monoclinic Li2MnO3
functional: r2SCAN+U+rVV10
maximum local magnetic moment: 2.60 μ_B
saturation magnetic polarisation Js: 0.00 T
energy gain of the FM state over the most stable alternative spin configuration: -1 meV per magnetic atom
measured: ordered moment = 2.345 μB (for Mn, 6 K, neutron powder diffraction)

RhNbO4 (#109)
functional: HSE06 hybrid DFT
calculated bandgap: 2.52 eV